Relaxed structures from a DFT study of Cr on Zr's site in ZrO2 (P42/nmc)

They can include metastable forms and reference structures, such as a clean host or a free molecule. Learned potentials proposed many of the starting structures, and made any amorphous part.

A periodic cell (CrO96Zr47, charge -3, atomic moments summing to 4.2 μB), relaxed in r2SCAN:
144
Lattice="0 -7.2017 10.4544 7.2017 -10.8025 0 7.2017 10.8025 0" pbc="T T T"
O 0.905 0.896 0.195
O 4.499 0.897 0.198
O 4.499 -6.288 0.277
O 8.079 -6.314 0.277
O 4.52 -2.686 0.267
O 8.116 -2.709 0.293
O 11.688 -2.711 0.294
O 8.123 0.901 0.281
O 11.682 0.901 0.281
O 4.52 4.488 0.278
O 8.105 4.516 0.278
O 8.087 8.116 0.265
Zr 8.118 -8.15 1.312
Zr 4.499 -4.474 1.31
Zr 8.112 -4.528 1.327
Zr 11.694 -4.528 1.328
Zr 0.916 -0.86 1.312
Zr 4.486 -0.859 1.312
Zr 8.106 -0.9 1.322
Zr 11.7 -0.9 1.322
Zr 4.484 2.654 1.315
Zr 8.1 2.711 1.309
Zr 11.706 2.711 1.308
Zr 8.105 6.329 1.311
O 6.307 -8.032 2.322
O 9.9 -7.93 2.288
O 2.7 -4.545 2.308
O 6.301 -4.499 2.321
O 9.903 -4.458 2.344
O 2.701 -1.067 2.283
O 6.295 -0.968 2.325
O 13.509 -0.966 2.325
O 9.903 -0.885 2.342
O 9.903 2.685 2.317
O 6.296 2.765 2.323
O 6.304 6.302 2.323
O 8.07 -9.901 2.763
O 4.528 0.901 2.769
O 4.491 -6.294 2.883
O 8.095 -6.241 2.915
O 0.897 -2.753 2.907
O 4.506 -2.755 2.909
O 8.113 -2.707 2.905
O 11.694 -2.707 2.906
O 8.08 0.898 2.884
O 11.727 0.898 2.883
O 8.111 4.504 2.884
O 4.507 4.555 2.914
Zr 6.374 -9.905 3.875
Zr 9.9 -6.397 3.947
Zr 2.701 -6.25 3.917
Zr 6.295 -6.305 3.914
Zr 9.903 -2.754 3.939
Zr 6.302 -2.696 3.919
Zr 13.507 -2.697 3.92
Zr 2.703 -2.598 3.941
Cr 2.699 0.903 3.94
Zr 6.228 0.899 3.876
Zr 9.902 0.895 3.923
Zr 6.306 4.5 3.916
O 6.21 -11.699 4.923
O 6.209 -8.104 4.921
O 6.301 -4.502 4.945
O 13.51 -4.499 4.947
O 6.396 -0.899 4.924
O 9.904 -0.933 4.927
O 6.402 2.699 4.919
O 9.904 2.733 4.909
O 9.906 -4.558 4.976
O 2.7 -4.443 4.95
O 9.908 -8.071 5.079
O 2.707 -0.929 5.077
O 4.399 -9.904 5.523
O 7.933 -9.902 5.534
O 4.475 -6.271 5.491
O 8.019 -6.325 5.511
O 11.797 -6.324 5.513
O 0.817 -2.672 5.509
O 4.588 -2.676 5.509
O 8.131 -2.731 5.521
O 11.68 -2.729 5.521
O 4.683 0.903 5.54
O 8.209 0.899 5.523
O 8.131 4.532 5.491
Zr 8.135 -11.674 6.532
Zr 4.512 -8.094 6.495
Zr 8.141 -8.128 6.528
Zr 11.665 -8.126 6.53
Zr 0.897 -4.478 6.515
Zr 4.507 -4.479 6.515
Zr 8.107 -4.528 6.532
Zr 11.7 -4.525 6.532
Zr 4.466 -0.873 6.529
Zr 8.096 -0.903 6.511
Zr 11.708 -0.902 6.512
Zr 8.093 2.709 6.494
O 2.702 -8.089 7.539
O 6.301 -11.716 7.555
O 9.902 -11.68 7.637
O 6.302 -8.09 7.552
O 9.902 -8.124 7.637
O 2.702 -4.506 7.55
O 6.302 -4.498 7.557
O 9.904 -4.499 7.57
O 13.504 -4.498 7.557
O 6.303 -0.913 7.557
O 9.902 -0.906 7.555
O 6.305 2.713 7.552
O 8.114 -13.518 8.122
O 4.506 -9.899 8.113
O 8.107 -9.904 8.137
O 0.894 -6.291 8.078
O 4.51 -6.292 8.079
O 8.115 -6.29 8.12
O 11.69 -6.293 8.121
O 4.49 -2.714 8.122
O 8.101 -2.709 8.128
O 11.704 -2.71 8.128
O 4.495 0.901 8.138
O 8.098 0.903 8.112
Zr 6.306 -13.502 9.147
Zr 2.701 -9.891 9.132
Zr 6.296 -9.9 9.148
Zr 2.701 -6.302 9.095
Zr 6.299 -6.305 9.124
Zr 13.507 -6.307 9.122
Zr 6.298 -2.698 9.147
Zr 9.903 -2.689 9.141
Zr 6.307 0.903 9.146
Zr 9.902 -9.914 9.188
Zr 9.902 -6.303 9.173
Zr 2.702 -2.71 9.164
O 2.703 -8.089 10.148
O 6.273 -15.316 10.162
O 6.304 -11.699 10.164
O 9.901 -11.729 10.214
O 6.336 -8.093 10.166
O 9.903 -8.105 10.207
O 13.47 -8.095 10.166
O 2.699 -4.519 10.161
O 6.332 -4.511 10.163
O 9.903 -4.487 10.172
O 6.298 -0.895 10.166
O 9.904 -0.879 10.162

A periodic cell (CrO40Zr19, charge -3, net moment 3 μB), relaxed in HSE06 with forces of up to 0.11 eV/Å left:
60
Lattice="3.6008 7.2017 -5.2272 3.6008 7.2017 5.2272 7.2017 -3.6008 -5.2272" pbc="T T T"
O 9.877 2.61 -8.145
O 8.143 4.508 -7.546
Zr 9.997 4.519 -6.592
Zr 6.356 4.507 -6.486
O 9.915 2.734 -5.556
O 6.342 2.694 -5.537
O 6.336 6.338 -5.523
O 9.942 6.287 -5.546
O 13.537 9.869 -5.531
O 8.153 0.899 -4.911
O 4.582 4.51 -4.931
O 8.064 4.518 -4.909
O 8.135 8.107 -4.913
O 11.655 8.109 -4.92
Zr 8.129 -0.946 -3.95
Zr 4.472 2.722 -3.909
Zr 8.102 2.703 -3.909
Zr 4.475 6.335 -3.938
Zr 8.023 6.318 -3.889
Zr 11.676 6.297 -3.939
Zr 8.077 9.891 -3.902
Zr 11.675 9.884 -3.918
O 6.244 6.075 -2.957
O 6.293 10.122 -2.965
O 6.331 -0.832 -2.913
O 2.66 2.672 -2.898
O 6.293 2.707 -2.912
O 9.936 2.727 -2.947
O 9.852 6.286 -2.925
O 9.883 9.9 -2.89
O 4.443 8.082 -2.521
O 4.507 0.934 -2.287
O 8.107 1 -2.279
O 4.435 4.411 -2.295
O 8.099 4.449 -2.288
O 7.991 8.102 -2.3
O 11.639 8.063 -2.309
O 8.165 11.765 -2.311
Zr 2.683 0.909 -1.354
Zr 6.315 0.922 -1.303
Zr 2.623 4.505 -1.287
Zr 6.252 4.521 -1.337
Zr 9.904 4.466 -1.335
Zr 9.77 8.089 -1.314
Zr 6.344 11.661 -1.34
Cr 6.254 8.099 -1.041
O 2.693 2.673 -0.295
O 6.304 2.727 -0.273
O 9.925 6.275 -0.318
O 6.359 6.214 -0.23
O 6.351 9.978 -0.234
O 0.906 0.885 0.18
O 4.547 8.101 0.21
O 4.461 4.494 0.298
O 8.2 4.468 0.321
O 8.287 8.098 0.378
Zr 4.556 6.293 1.279
Zr 8.128 6.285 1.292
O 6.34 6.339 2.335
O 4.491 8.103 2.824

A periodic cell (CrO40Zr19, charge -4, net moment 4 μB), relaxed in HSE06:
60
Lattice="3.6008 7.2017 -5.2272 3.6008 7.2017 5.2272 7.2017 -3.6008 -5.2272" pbc="T T T"
O 9.927 2.854 -8.148
O 8.016 4.448 -7.56
Zr 10.002 4.565 -6.712
Zr 6.3 4.492 -6.341
O 9.492 6.375 -5.866
O 6.325 2.533 -5.483
O 9.818 2.839 -5.486
O 6.355 6.415 -5.474
O 13.394 9.724 -5.461
O 8.117 8.308 -5.121
O 11.343 4.752 -5.005
O 11.537 8.039 -4.973
O 8.268 0.913 -4.871
O 7.907 4.499 -4.854
O 4.754 4.452 -4.672
Zr 8.07 -1.013 -4.078
Zr 4.491 2.423 -4.081
Zr 8.16 6.478 -4.126
Zr 8.132 2.706 -3.895
Zr 11.736 9.903 -3.899
Zr 11.982 6.312 -3.808
Zr 8.029 9.977 -3.786
Zr 4.66 6.245 -3.73
O 6.279 -1.163 -3.18
O 9.942 6.511 -3.183
O 6.515 6.089 -2.908
O 9.925 9.789 -2.921
O 6.166 10.1 -2.946
O 10.031 2.608 -2.824
O 6.194 2.782 -2.828
O 2.959 2.933 -2.702
O 8.044 8.124 -2.567
O 4.602 0.772 -2.51
O 11.813 8.151 -2.352
O 7.978 1.02 -2.339
O 8.255 4.307 -2.308
O 4.695 8.051 -2.333
O 4.54 4.901 -1.993
O 8.092 11.304 -2.003
Zr 2.756 0.909 -1.516
Zr 9.832 8.035 -1.544
Zr 6.455 4.569 -1.378
Zr 6.182 11.606 -1.385
Zr 6.273 1.102 -1.239
Zr 9.963 4.318 -1.202
Cr 6.414 8.037 -1.195
Zr 2.723 4.508 -1.114
O 10.247 6.27 -0.604
O 2.559 2.598 -0.294
O 6.333 2.87 -0.211
O 6.186 6.177 -0.097
O 6.351 9.983 -0.122
O 8.205 7.876 0.009
O 8.224 4.56 0.248
O 0.784 0.721 0.276
O 4.199 4.557 0.554
Zr 4.516 6.596 1.189
Zr 7.821 6.276 1.397
O 6.1 6.069 2.544
O 4.467 8.221 2.846

A periodic cell (CrO40Zr19, charge -4, net moment 2 μB), relaxed in HSE06 with forces of up to 0.15 eV/Å left:
60
Lattice="3.6008 7.2017 -5.2272 3.6008 7.2017 5.2272 7.2017 -3.6008 -5.2272" pbc="T T T"
O 9.929 2.634 -8.18
O 8.178 4.457 -7.535
Zr 10.033 4.494 -6.655
Zr 6.411 4.506 -6.468
O 9.687 6.297 -5.654
O 6.335 2.632 -5.577
O 9.646 2.747 -5.62
O 13.419 9.813 -5.557
O 6.287 6.395 -5.475
O 8.1 8.182 -5.099
O 8.169 0.844 -4.877
O 4.611 4.507 -4.926
O 11.428 8.095 -4.895
O 7.899 4.523 -4.847
Zr 8.146 6.421 -3.998
Zr 8.172 -0.994 -3.945
Zr 4.47 2.704 -3.938
Zr 8.146 2.695 -3.928
Zr 11.811 6.247 -3.893
Zr 4.62 6.31 -3.853
Zr 8.114 9.922 -3.927
Zr 11.736 9.87 -3.931
O 6.35 -0.855 -2.969
O 9.968 2.714 -2.952
O 6.325 10.132 -2.968
O 6.25 2.683 -2.95
O 6.408 6.083 -2.945
O 9.87 6.121 -2.946
O 9.928 10.009 -2.937
O 2.778 2.857 -2.754
O 8.221 8.124 -2.601
O 4.532 8.075 -2.479
O 4.512 0.901 -2.449
O 8.105 1.013 -2.276
O 4.503 4.591 -2.29
O 11.659 8.089 -2.314
O 8.188 11.737 -2.305
O 8.116 4.264 -2.242
Zr 2.768 0.898 -1.389
Zr 6.308 4.536 -1.369
Zr 9.803 8.084 -1.41
Zr 6.376 11.7 -1.414
Zr 6.322 0.95 -1.308
Zr 9.918 4.451 -1.324
Zr 2.661 4.497 -1.233
O 9.866 6.305 -0.373
O 2.62 2.619 -0.268
O 6.24 2.777 -0.313
Cr 6.176 8.116 -0.275
O 6.345 6.168 -0.164
O 6.257 10.08 -0.184
O 0.777 0.85 0.23
O 4.23 8.085 0.206
O 8.15 8.116 0.185
O 4.324 4.524 0.283
O 8.216 4.487 0.331
Zr 4.679 6.337 1.346
Zr 8.129 6.307 1.291
O 6.439 6.172 2.488
O 4.571 8.082 2.878

A periodic cell (CrO40Zr19, charge +2), relaxed in DD-RSH-CAM with forces of up to 0.11 eV/Å left:
60
Lattice="3.6008 7.2017 -5.2272 3.6008 7.2017 5.2272 7.2017 -3.6008 -5.2272" pbc="T T T"
O 10 2.844 -8.085
O 10.033 6.056 -8.025
O 8.058 4.427 -7.608
Zr 6.306 4.451 -6.602
Zr 9.852 4.489 -6.408
O 6.28 6.217 -5.598
O 9.871 2.614 -5.461
O 6.337 2.783 -5.461
O 13.431 9.948 -5.465
O 9.81 6.375 -5.436
O 7.997 0.907 -5.004
O 8.21 4.491 -5.003
O 11.85 8.005 -4.987
O 7.955 8.144 -4.816
Zr 8.16 -0.877 -3.972
Zr 4.492 6.149 -4.016
Zr 8.049 6.275 -3.972
Zr 8.114 10.052 -4.016
Zr 4.527 2.643 -3.875
Zr 8.104 2.698 -3.923
Zr 11.705 9.9 -3.923
Zr 11.553 6.31 -3.83
O 2.659 2.551 -3.027
O 6.268 5.933 -3.039
O 6.339 10.269 -3.041
O 9.808 9.756 -2.858
O 9.896 2.592 -2.841
O 6.311 2.806 -2.842
O 9.776 6.543 -2.797
O 8.02 0.932 -2.384
O 4.428 4.406 -2.41
O 8.188 4.466 -2.385
O 11.751 8.174 -2.381
O 8.179 11.795 -2.409
O 4.585 0.873 -2.245
O 4.931 8.129 -2.172
O 7.681 8.073 -2.17
Zr 6.314 4.447 -1.435
Zr 2.7 4.548 -1.375
Zr 6.293 11.752 -1.434
Zr 2.703 0.899 -1.308
Cr 6.305 8.101 -1.308
Zr 6.352 0.9 -1.243
Zr 9.856 4.497 -1.243
Zr 9.954 8.111 -1.182
O 2.728 2.781 -0.372
O 6.277 6.727 -0.445
O 6.333 9.476 -0.447
O 6.378 2.652 -0.237
O 9.999 6.224 -0.208
O 4.748 4.627 0.18
O 7.958 4.595 0.24
O 7.86 11.574 0.18
O 1.051 0.855 0.411
O 4.135 8.135 0.422
O 8.473 8.065 0.424
Zr 8.255 6.29 1.397
Zr 4.479 6.356 1.353
O 6.347 6.447 2.2
O 4.421 8.123 2.981

A periodic cell (CrO40Zr19, charge +1, net moment 1 μB), relaxed in DD-RSH-CAM:
60
Lattice="3.6008 7.2017 -5.2272 3.6008 7.2017 5.2272 7.2017 -3.6008 -5.2272" pbc="T T T"
O 9.978 2.836 -8.107
O 8.076 4.443 -7.587
Zr 6.327 4.474 -6.589
Zr 9.917 4.5 -6.444
O 6.297 6.242 -5.587
O 9.886 2.627 -5.488
O 6.328 2.782 -5.488
O 9.841 6.377 -5.469
O 13.444 9.935 -5.482
O 7.995 0.91 -4.98
O 4.295 4.412 -5.008
O 8.218 4.499 -4.979
O 11.838 8.033 -4.964
O 7.989 8.143 -4.847
Zr 8.144 -0.878 -3.96
Zr 4.498 6.191 -3.988
Zr 8.068 6.287 -3.96
Zr 8.112 10.021 -3.989
Zr 4.522 2.666 -3.888
Zr 8.105 2.704 -3.921
Zr 11.591 6.312 -3.856
Zr 11.706 9.905 -3.922
O 2.668 2.586 -2.998
O 6.282 5.961 -3.043
O 6.329 10.248 -3.042
O 9.9 2.592 -2.864
O 6.309 2.815 -2.865
O 9.833 9.774 -2.878
O 6.401 -1.11 -2.836
O 9.811 6.517 -2.836
O 8.029 0.927 -2.355
O 4.432 4.439 -2.375
O 8.183 4.481 -2.356
O 11.736 8.168 -2.361
O 8.178 11.771 -2.375
O 4.57 0.889 -2.257
O 4.837 8.124 -2.165
O 7.775 8.082 -2.163
Zr 2.682 4.536 -1.361
Zr 6.309 4.514 -1.4
Zr 6.301 11.696 -1.4
Zr 2.705 0.905 -1.31
Zr 6.337 0.926 -1.254
Zr 9.875 4.482 -1.254
Cr 6.306 8.105 -1.307
Zr 9.895 8.11 -1.215
O 6.283 6.634 -0.454
O 6.334 9.576 -0.455
O 2.716 2.768 -0.359
O 6.369 2.674 -0.256
O 9.972 6.233 -0.243
O 4.716 4.598 0.219
O 7.975 4.577 0.263
O 1.021 0.867 0.38
O 4.166 8.131 0.423
O 8.447 8.081 0.425
Zr 4.485 6.344 1.34
Zr 8.222 6.298 1.373
O 6.341 6.423 2.228
O 4.44 8.116 2.969

A periodic cell (CrO40Zr19, net moment 2 μB), relaxed in DD-RSH-CAM with forces of up to 0.12 eV/Å left:
60
Lattice="3.6008 7.2017 -5.2272 3.6008 7.2017 5.2272 7.2017 -3.6008 -5.2272" pbc="T T T"
O 9.945 2.811 -8.127
O 8.091 4.452 -7.566
Zr 6.34 4.487 -6.568
Zr 9.966 4.495 -6.5
O 6.296 6.265 -5.563
O 9.893 2.642 -5.517
O 6.319 2.758 -5.517
O 9.884 6.35 -5.516
O 13.459 9.914 -5.505
O 8.015 0.9 -4.954
O 4.34 4.451 -4.959
O 8.196 4.499 -4.953
O 8.034 8.12 -4.882
O 11.813 8.059 -4.944
Zr 8.122 -0.886 -3.941
Zr 4.517 2.687 -3.906
Zr 8.103 2.699 -3.921
Zr 4.509 6.241 -3.938
Zr 8.085 6.283 -3.939
Zr 11.641 6.295 -3.906
Zr 11.702 9.899 -3.921
Zr 8.096 9.958 -3.942
O 2.679 2.623 -2.963
O 6.298 6.009 -3.006
O 6.307 10.192 -3.007
O 6.357 -1.068 -2.888
O 9.904 2.606 -2.89
O 6.304 2.793 -2.891
O 9.85 6.466 -2.886
O 9.859 9.789 -2.899
O 4.541 0.887 -2.283
O 8.042 0.92 -2.326
O 4.446 4.469 -2.328
O 8.165 4.48 -2.325
O 11.717 8.148 -2.339
O 8.16 11.731 -2.328
O 4.754 8.095 -2.225
O 7.853 8.104 -2.219
Zr 2.704 0.9 -1.311
Zr 6.314 0.933 -1.27
Zr 2.666 4.512 -1.341
Zr 9.893 4.466 -1.27
Zr 6.304 4.553 -1.349
Cr 6.3 8.099 -1.294
Zr 9.84 8.107 -1.272
Zr 6.301 11.645 -1.349
O 6.312 6.536 -0.395
O 6.306 9.663 -0.396
O 2.712 2.734 -0.336
O 6.354 2.686 -0.278
O 9.929 6.25 -0.288
O 0.972 0.877 0.342
O 4.668 4.549 0.271
O 7.997 4.54 0.284
O 4.243 8.105 0.376
O 8.376 8.097 0.382
Zr 4.487 6.314 1.318
Zr 8.164 6.306 1.321
O 6.324 6.376 2.265
O 4.464 8.11 2.942

A periodic cell (CrO40Zr19, charge -1, net moment 3 μB), relaxed in DD-RSH-CAM:
60
Lattice="3.6008 7.2017 -5.2272 3.6008 7.2017 5.2272 7.2017 -3.6008 -5.2272" pbc="T T T"
O 9.935 2.766 -8.133
O 8.116 4.479 -7.528
Zr 10.073 4.498 -6.618
Zr 6.353 4.488 -6.492
O 6.306 6.334 -5.556
O 6.232 2.661 -5.534
O 9.978 2.737 -5.532
O 9.978 6.253 -5.531
O 13.507 9.902 -5.52
O 8.175 0.919 -4.909
O 4.511 4.527 -4.946
O 8.033 4.48 -4.909
O 8.136 8.075 -4.921
O 11.672 8.116 -4.902
Zr 8.165 -0.876 -3.912
Zr 4.476 2.747 -3.944
Zr 8.102 2.699 -3.88
Zr 4.519 6.325 -3.933
Zr 8.042 6.275 -3.91
Zr 11.676 6.318 -3.931
Zr 8.084 9.877 -3.934
Zr 11.704 9.9 -3.901
O 6.277 5.977 -3.014
O 6.329 10.223 -3.014
O 6.355 -0.993 -2.922
O 2.674 2.627 -2.947
O 6.28 2.73 -2.932
O 9.926 2.668 -2.932
O 9.854 6.392 -2.923
O 9.871 9.832 -2.906
O 4.551 0.872 -2.315
O 8.062 0.955 -2.292
O 4.411 4.417 -2.322
O 8.146 4.445 -2.292
O 4.711 8.095 -2.28
O 7.896 8.102 -2.279
O 11.693 8.119 -2.302
O 8.196 11.782 -2.323
Zr 2.703 0.9 -1.392
Zr 6.258 4.5 -1.37
Zr 9.735 8.101 -1.391
Zr 6.348 11.699 -1.369
Zr 6.313 0.905 -1.256
Zr 2.653 4.511 -1.266
Zr 9.896 4.494 -1.255
Cr 6.304 8.1 -0.938
O 6.299 6.233 -0.35
O 6.312 9.966 -0.35
O 2.703 2.666 -0.33
O 6.306 2.698 -0.291
O 9.835 6.347 -0.302
O 0.872 0.925 0.306
O 4.495 4.473 0.282
O 8.139 4.484 0.326
O 4.641 8.101 0.302
O 7.968 8.099 0.302
Zr 4.529 6.253 1.285
Zr 8.133 6.281 1.297
O 6.332 6.372 2.281
O 4.456 8.127 2.913

A periodic cell (CrO40Zr19, charge -2, net moment 4 μB), relaxed in DD-RSH-CAM:
60
Lattice="3.6008 7.2017 -5.2272 3.6008 7.2017 5.2272 7.2017 -3.6008 -5.2272" pbc="T T T"
O 9.875 2.609 -8.155
O 8.113 4.487 -7.531
Zr 9.98 4.507 -6.6
Zr 6.336 4.503 -6.47
O 9.93 2.718 -5.563
O 9.978 6.279 -5.565
O 6.384 2.689 -5.548
O 6.362 6.337 -5.531
O 13.579 9.853 -5.546
O 8.185 0.888 -4.893
O 4.62 4.503 -4.904
O 8.086 4.513 -4.892
O 8.17 8.094 -4.887
O 11.678 8.098 -4.906
Zr 8.094 -0.949 -3.94
Zr 4.463 2.717 -3.904
Zr 8.087 2.689 -3.911
Zr 4.473 6.33 -3.93
Zr 8.03 6.304 -3.875
Zr 11.669 6.284 -3.944
Zr 8.06 9.882 -3.895
Zr 11.663 9.87 -3.902
O 9.925 2.706 -2.955
O 6.246 6.057 -2.964
O 6.275 10.116 -2.976
O 6.303 -0.862 -2.926
O 2.653 2.643 -2.912
O 6.291 2.713 -2.922
O 9.867 6.306 -2.94
O 9.873 9.86 -2.903
O 4.432 8.077 -2.493
O 4.5 0.935 -2.264
O 8.084 0.982 -2.272
O 4.429 4.394 -2.279
O 8.113 4.458 -2.276
O 7.993 8.077 -2.286
O 11.658 8.065 -2.295
O 8.159 11.733 -2.292
Zr 2.67 0.903 -1.358
Zr 6.301 0.919 -1.288
Zr 9.899 4.448 -1.308
Zr 2.627 4.495 -1.282
Zr 6.253 4.513 -1.338
Zr 9.768 8.084 -1.326
Zr 6.323 11.64 -1.335
Cr 6.262 8.085 -1.064
O 2.722 2.661 -0.308
O 6.336 2.72 -0.286
O 9.955 6.268 -0.335
O 6.389 6.19 -0.234
O 6.384 9.974 -0.24
O 0.931 0.882 0.209
O 4.547 8.083 0.241
O 4.484 4.484 0.317
O 8.245 4.452 0.341
O 8.317 8.094 0.393
Zr 4.529 6.285 1.284
Zr 8.102 6.275 1.285
O 6.322 6.347 2.324
O 4.478 8.095 2.853

A periodic cell (CrO40Zr19, charge -3, net moment 3 μB), relaxed in DD-RSH-CAM with forces of up to 0.12 eV/Å left:
60
Lattice="3.6008 7.2017 -5.2272 3.6008 7.2017 5.2272 7.2017 -3.6008 -5.2272" pbc="T T T"
O 9.871 2.611 -8.154
O 8.149 4.528 -7.54
Zr 9.993 4.522 -6.568
Zr 6.363 4.502 -6.494
O 9.888 2.725 -5.559
O 9.925 6.305 -5.561
O 6.347 2.693 -5.547
O 6.342 6.329 -5.544
O 13.535 9.865 -5.54
O 8.14 0.892 -4.907
O 4.579 4.506 -4.915
O 8.069 4.517 -4.904
O 8.116 8.117 -4.914
O 11.642 8.116 -4.912
Zr 8.134 -0.944 -3.94
Zr 4.475 2.716 -3.908
Zr 8.104 2.701 -3.915
Zr 4.477 6.319 -3.92
Zr 8.039 6.324 -3.903
Zr 11.676 6.308 -3.936
Zr 8.096 9.898 -3.899
Zr 11.686 9.89 -3.924
O 9.934 2.72 -2.952
O 6.26 6.079 -2.979
O 6.303 10.119 -2.984
O 6.329 -0.823 -2.933
O 2.663 2.669 -2.917
O 6.288 2.701 -2.926
O 9.862 6.259 -2.942
O 9.905 9.929 -2.907
O 4.438 8.085 -2.469
O 4.504 0.937 -2.281
O 8.108 0.991 -2.279
O 4.437 4.434 -2.285
O 8.101 4.436 -2.285
O 8.05 8.104 -2.316
O 11.64 8.054 -2.305
O 8.165 11.754 -2.296
Zr 2.69 0.904 -1.343
Zr 6.314 0.933 -1.311
Zr 2.625 4.504 -1.283
Zr 6.26 4.529 -1.345
Zr 9.903 4.458 -1.33
Zr 9.792 8.083 -1.305
Zr 6.343 11.661 -1.347
Cr 6.286 8.1 -1.03
O 2.678 2.677 -0.316
O 6.293 2.733 -0.292
O 6.345 6.214 -0.254
O 9.916 6.272 -0.334
O 6.329 9.982 -0.258
O 0.908 0.877 0.225
O 4.448 4.498 0.313
O 8.194 4.467 0.323
O 4.498 8.1 0.264
O 8.261 8.1 0.378
Zr 4.548 6.294 1.294
Zr 8.132 6.28 1.294
O 6.341 6.339 2.314
O 4.496 8.087 2.869

A periodic cell (CrO40Zr19, charge -4, net moment 2 μB), relaxed in DD-RSH-CAM with forces of up to 0.15 eV/Å left:
60
Lattice="3.6008 7.2017 -5.2272 3.6008 7.2017 5.2272 7.2017 -3.6008 -5.2272" pbc="T T T"
O 9.922 2.638 -8.182
O 8.192 4.54 -7.444
Zr 10.048 4.521 -6.617
Zr 6.37 4.522 -6.457
O 6.38 2.651 -5.574
O 9.676 2.744 -5.626
O 9.783 6.36 -5.571
O 13.662 9.831 -5.569
O 6.304 6.408 -5.478
O 8.057 8.232 -5.035
O 11.749 8.158 -5.045
O 8.118 0.882 -4.938
O 4.702 4.491 -4.859
O 7.926 4.557 -4.788
Zr 8.131 -0.934 -3.963
Zr 11.608 6.321 -3.963
Zr 8.091 6.469 -3.975
Zr 4.4 2.718 -3.924
Zr 8.105 2.726 -3.925
Zr 4.579 6.343 -3.922
Zr 11.721 9.863 -3.929
Zr 8.128 9.969 -3.863
O 9.933 2.684 -2.985
O 6.293 10.135 -3.006
O 6.333 -0.827 -2.937
O 6.21 2.629 -2.938
O 2.668 2.797 -2.851
O 9.782 6.012 -2.907
O 6.368 6.081 -2.927
O 9.954 10.104 -2.946
O 4.51 8.083 -2.496
O 8.247 8.147 -2.513
O 4.453 0.872 -2.372
O 11.606 8.13 -2.376
O 8.062 0.974 -2.347
O 4.443 4.492 -2.297
O 8.129 11.683 -2.252
O 8.062 4.156 -2.142
Zr 6.277 0.966 -1.364
Zr 6.221 4.502 -1.368
Zr 6.269 11.672 -1.384
Zr 2.674 0.956 -1.344
Zr 9.892 4.444 -1.317
Zr 2.61 4.523 -1.298
Zr 9.834 8.082 -1.295
Cr 6.312 8.062 -0.625
O 9.95 6.292 -0.351
O 2.594 2.707 -0.331
O 6.315 2.735 -0.284
O 6.401 6.128 -0.169
O 6.393 9.987 -0.247
O 0.896 0.902 0.212
O 4.311 8.065 0.177
O 4.417 4.517 0.271
O 8.209 8.091 0.252
O 8.345 4.464 0.415
Zr 4.652 6.348 1.352
Zr 8.066 6.284 1.355
O 6.365 6.086 2.474
O 4.529 8.004 2.869

A periodic cell (CrO40Zr19, charge -4, net moment 4 μB), relaxed in DD-RSH-CAM with forces of up to 0.17 eV/Å left:
60
Lattice="3.6008 7.2017 -5.2272 3.6008 7.2017 5.2272 7.2017 -3.6008 -5.2272" pbc="T T T"
O 9.921 2.863 -8.17
O 8.019 4.453 -7.542
Zr 9.991 4.557 -6.713
Zr 6.299 4.493 -6.341
O 9.507 6.374 -5.854
O 6.32 2.545 -5.502
O 9.818 2.823 -5.51
O 6.382 6.414 -5.486
O 13.423 9.732 -5.484
O 8.134 8.31 -5.099
O 11.56 8.046 -4.969
O 8.253 0.912 -4.866
O 7.919 4.498 -4.845
O 4.765 4.458 -4.666
Zr 8.071 -1.015 -4.073
Zr 4.484 2.43 -4.075
Zr 8.159 6.479 -4.118
Zr 8.127 2.709 -3.895
Zr 11.732 9.901 -3.903
Zr 11.975 6.302 -3.817
Zr 8.023 9.974 -3.773
Zr 4.641 6.25 -3.732
O 6.277 -1.158 -3.181
O 9.948 6.502 -3.179
O 10.007 2.624 -2.851
O 6.501 6.104 -2.909
O 9.924 9.804 -2.931
O 6.169 10.09 -2.94
O 6.204 2.761 -2.842
O 2.939 2.921 -2.702
O 8.071 8.123 -2.557
O 4.588 0.78 -2.494
O 7.981 1.003 -2.328
O 8.239 4.313 -2.29
O 4.669 8.051 -2.345
O 11.805 8.164 -2.344
O 4.532 4.898 -2.002
O 8.086 11.322 -2.004
Zr 2.739 0.91 -1.508
Zr 9.847 8.037 -1.529
Zr 6.441 4.575 -1.382
Zr 6.176 11.607 -1.376
Zr 6.268 1.099 -1.246
Zr 9.954 4.329 -1.208
Cr 6.403 8.038 -1.204
Zr 2.716 4.503 -1.113
O 10.236 6.267 -0.6
O 2.559 2.599 -0.29
O 6.356 2.864 -0.236
O 6.198 6.165 -0.095
O 6.356 9.995 -0.118
O 8.205 7.892 0.027
O 4.165 8.326 0.218
O 0.801 0.73 0.265
O 8.23 4.551 0.269
O 4.204 4.545 0.548
Zr 4.52 6.579 1.198
Zr 7.829 6.28 1.395
O 6.106 6.071 2.538
O 4.463 8.206 2.843
